Calculated properties

Q: What does HSE06 hybrid DFT give for rubidium lead nickel bromide (Rb₂PbNiBr₆) [Fm-3m]?
A: The computed E_g is 2.68 eV.

Task: estimate the HSE06 hybrid DFT result for copper magnesium scandium sulfide (CuMgScS₃) [P2₁/m].
Answer: computed E_g 1.47 eV

Task: estimate the HSE06 hybrid DFT result for CmV(PO₄)₂ [C2].
Answer: computed E_g 3.47 eV

In experiments on CaSr2TeO6 (P21/c), the band gap is 3.75 eV (monoclinic double perovskite, ceramic, UV-vis diffuse reflectance).
Q: What does HSE06 hybrid DFT give for double perovskite CaSr₂TeO₆?
A: The computed E_g is 5.39 eV.

Q: What does HSE06 hybrid DFT give for Ba2AuScO6 [Fm-3m]?
A: The computed E_g is 2.98 eV.

Q: What does HSE06 hybrid DFT give for yttrium indium telluride (Y₃InTe₂) [Immm]?
A: The computed E_g is 0.00 eV.

Task: estimate the r2SCAN meta-GGA result for rubidium actinium tantalum oxide (RbAcTa₂O₇) [P4/mmm].
Answer: computed E_g 2.87 eV

Task: estimate the r2SCAN meta-GGA result for magnesium cobalt indium boride (Mg₂Co₅InB₂) [P4/mbm].
Answer: computed E_g 0.00 eV